Simulation summary

| Compound | Symmetry | Case | experimental value | Method | Remark | Result |
|---|---|---|---|---|---|---|
| CsBiO2 | C2/c | neutral O vacancy, 32-atom cell | - | PBEsol | - | calculated largest eigenvalue gap in the neighborhood of the Fermi level 1.069 eV; calculated energy of the lowest unoccupied state relative to the highest occupied state 1.069 eV |
| K2NiF4-type Ca2SiO4 | - | vanadium atom occupying a calcium lattice site, 1-in-10 replacement | - | DD-PBE0 | - | calculated largest eigenvalue gap in the neighborhood of the Fermi level 5.177 eV; calculated energy of the lowest unoccupied state relative to the highest occupied state 5.177 eV; net spin magnetisation per cell 3 μ_B; highest spin moment of any atom 2.686 μ_B |
| orthorhombic Ca2LaTaN4 | Pmn21, no. 31 | - | - | PBEsol | - | calculated largest eigenvalue gap in the neighborhood of the Fermi level 2.207 eV; calculated energy of the lowest unoccupied state relative to the highest occupied state 2.207 eV |
| monoclinic YCuSe2 | P21/c, no. 14 | Zr_Y, 1-in-8 replacement | - | HSE06 | - | calculated largest eigenvalue gap in the neighborhood of the Fermi level 0.925 eV; calculated energy of the lowest unoccupied state relative to the highest occupied state 0.773 eV; net spin magnetisation per cell 1 μ_B; highest spin moment of any atom 0.648 μ_B |
| trigonal CsMnBiCl6 | P312, no. 149 | neutral Bi_i, 27-atom host supercell | - | DSH | - | calculated largest eigenvalue gap in the neighborhood of the Fermi level 3.227 eV; calculated energy of the lowest unoccupied state relative to the highest occupied state 3.227 eV; net spin magnetisation per cell 14 μ_B; highest spin moment of any atom 4.671 μ_B |
| orthorhombic Mg3ZnO4 | Imm2, no. 44 | neutral Mg_Zn, 32-atom host supercell | - | r2SCAN | - | calculated largest eigenvalue gap in the neighborhood of the Fermi level 3.283 eV; calculated energy of the lowest unoccupied state relative to the highest occupied state 3.283 eV |
| monoclinic Cd5S3Se2 | Cm, no. 8 | P_S (site 1 of 2), 1-in-9 replacement | - | MS-B86bl | - | calculated largest eigenvalue gap in the neighborhood of the Fermi level 0.953 eV; calculated energy of the lowest unoccupied state relative to the highest occupied state 0.000 eV |
| trigonal InGa2Al5N8 | P3m1, no. 156 | neutral Ga_In, 64-atom host supercell | - | r2SCAN | - | calculated largest eigenvalue gap in the neighborhood of the Fermi level 2.295 eV; calculated energy of the lowest unoccupied state relative to the highest occupied state 2.295 eV |
| Ba2ZnSi2O7 | C2/c | - | - | DD-PBE0 | - | calculated largest eigenvalue gap in the neighborhood of the Fermi level 7.480 eV; calculated energy of the lowest unoccupied state relative to the highest occupied state 7.480 eV |
| orthorhombic Sr2SnO4 | Cmce, no. 64 | - | optical gap = 4.6 eV (roughly, at an unstated temperature, by optical absorption) | HLE17 | - | calculated largest eigenvalue gap in the neighborhood of the Fermi level 3.409 eV; calculated energy of the lowest unoccupied state relative to the highest occupied state 3.409 eV |
| monoclinic Pb6S5Te | P2/m, no. 10 | Bi_Te, 1-in-4 replacement | - | r2SCAN+rVV10 | - | calculated largest eigenvalue gap in the neighborhood of the Fermi level 0.247 eV; calculated energy of the lowest unoccupied state relative to the highest occupied state 0.000 eV |
| MoO3-II | P21/m, no. 11 | Zr_Mo, 1-in-8 replacement | undoped MoO3 (Pnma): band gap = 2.9 eV | HSE06 | doubtful | calculated largest eigenvalue gap in the neighborhood of the Fermi level 1.544 eV |
| trigonal Zr4Sn8S11ClSe12 | P3m1, no. 156 | - | - | mBEEF | doubtful | calculated largest eigenvalue gap in the neighborhood of the Fermi level 0.736 eV |
| CsCd4P3 | P4/mmm | Ge substituting for P (4-fold site), 1 in 12 | - | PBEsol | doubtful | calculated largest eigenvalue gap in the neighborhood of the Fermi level 0.356 eV |
| triclinic Bi2Sb4Se4Te5 | P1, no. 1 | neutral V_Te (site 2 of 5), 30-atom host supercell | - | HSE06+D3(BJ) | - | calculated largest eigenvalue gap in the neighborhood of the Fermi level 0.277 eV; calculated energy of the lowest unoccupied state relative to the highest occupied state 0.277 eV |
| cubic BaSnO3 | - | - | band gap = 3.1 eV (perovskite) | DD-r2SCANH | - | calculated largest eigenvalue gap in the neighborhood of the Fermi level 3.713 eV; calculated energy of the lowest unoccupied state relative to the highest occupied state 3.713 eV |